r2SCAN+U predicts that TlNpCl₆ (thallium neptunium chloride) (P3̄1c) has an E_f of -1.59 eV per atom. r2SCAN meta-GGA predicts that Tl₂TcF₆ (thallium technetium fluoride) (P3̄m1) has a F 2p orbital occupancy per atom of 5.5 and a barycentre of the filled part of the F 2p band referenced to the valence band edge Ev of -4.04 eV. r2SCAN shifted to the HSE06 gap gives YIr₂O₆ (yttrium iridium oxide) (P3̄1m) a theoretical absorption edge offset above Eg of 0.08 eV, an absorption threshold for vertical transitions at α = 10 μm⁻¹ of 1.00 eV and an ideal solar cell efficiency η (thickness L = 0.5 μm, direct absorption) of 23.1 %. r2SCAN meta-GGA gives Au2SnBi (Pm) a spectral width of the hyperbolic regime of 0.00 eV and a mean imaginary part of the interband dielectric function from 800 to 2500 nm of 56. HSE06 hybrid DFT gives CuI (copper iodide) (P4/nmm) a theoretical minimum vertical gap between the valence and conduction bands of 2.91 eV, a theoretical Eg (with SOC) of 2.63 eV and a theoretical minimum direct band gap with spin-orbit coupling of 2.63 eV. Experiment gives CuI (F-43m) a band gap of 2.95 eV and a band gap of 3.1 eV (approximate value). r2SCAN+U+rVV10 predicts that Al₂MnI₆Br₂ (C2/m) has a spacing between the uppermost valence band and the next one of like spin of 0.09 eV. r2SCAN meta-GGA gives NbNi2Rh (Pmmn) a Drude plasma energy ħΩ_p of 2.76 eV, a root-mean-square Fermi velocity of 3.23 ×10⁵ m/s, a ρ0λ product of 24.3 ×10⁻¹⁶ Ω m², an ωp,min of 2.57 eV, a maximum plasma frequency of 2.87 eV and a resistivity scaling figure of merit ρλ for the best axis of 21.5 ×10⁻¹⁶ Ω m². r2SCAN meta-GGA gives LiLaBiH (P4/nmm) an avg. Bader charge (Li) of 0.86 e, an avg. Bader charge (La) of 1.62 e, an avg. Bader charge (Bi) of -1.80 e and an avg. Bader charge (H) of -0.68 e. r2SCAN+U gives CaFeVP₄O₁₄ (P1) a Nv at 300 K of 7.3e+20 cm⁻³, a spacing between the uppermost valence band and the next one of like spin of 0.08 eV and an energy offset to the valence-band maximum of the other spin channel of 1.34 eV. r2SCAN+U+rVV10 shifted to the HSE06 gap gives KNaMnBr4 (P21/m) an absorption threshold for vertical transitions at α = 1 μm⁻¹ of 4.80 eV, a theoretical absorption edge offset above Eg of 0.16 eV, an absorption threshold for vertical transitions at α = 10 μm⁻¹ of 5.68 eV, a direct optical absorption coefficient α at λ = 589 nm of 0.00 per μm and an ideal solar cell efficiency η (thickness L = 0.5 μm, direct absorption) of 0.0 %. r2SCAN meta-GGA gives Y2Cu3AgGe4 (P-4m2) an Y 4d orbital occupancy per atom of 2.1, an occupied Y 4d band center relative to the Fermi level of -2.71 eV, a Cu 3d orbital occupancy per atom of 9.7, an occupied Cu 3d band center relative to the Fermi level of -3.65 eV, an Ag 4d orbital occupancy per atom of 9.7 and an occupied Ag 4d band center relative to the Fermi level of -5.64 eV. r2SCAN meta-GGA gives the Co-Nb-Ga compound Co₂NbGa (Fm3̄m) a Drude plasma energy ħΩ_p of 3.07 eV, a root-mean-square Fermi velocity of 4.88 ×10⁵ m/s, a ρ0λ product of 25.7 ×10⁻¹⁶ Ω m² and a transport spin polarisation of 100 %. r2SCAN meta-GGA predicts that the Sr-Zn-Sn compound Sr₂Zn₃Sn (Fmmm) has a strontium 4d density of states at the Fermi energy per eV per strontium atom of 0.67, a zinc 3d density of states at the Fermi energy per eV per zinc atom of 0.006, a tin 5s density of states at the Fermi energy per eV per tin atom of 0.019 and a tin 5p density of states at the Fermi energy per eV per tin atom of 0.48. r2SCAN+rVV10 predicts that ordered In₀.₅Al₀.₅F₂ (C2/m) has an in-plane electron mass of 0.60 m_0, a conduction-band density-of-states effective mass of 1.1 m_0, a NC (300 K) of 3e+19 cm⁻³, a gap to the next-higher conduction band of 0.06 eV, a hole effective mass of 0.55 m_0 and an in-plane effective mass of holes of 0.45 m_0. r2SCAN meta-GGA gives the Ta-Mn-Al compound Ta₄Mn₅Al (P4/mmm) a bulk resistivity times mean free path along the axis where the product is largest of 108 ×10⁻¹⁶ Ω m² and a transport spin polarisation of 5 %. HSE06 hybrid DFT gives Li₄MnCr₃O₈ (lithium manganese chromium oxide) (C2/m) a theoretical band gap Eg of 2.99 eV.